Na4Al3Ge3O12Br (P-43n): calculated and measured properties

### Volume
| source | value | notes |
|---|---|---|
| r²SCAN | 16.33 Å³/atom | calculated |
| lab | 16.35 Å³/atom | diffraction |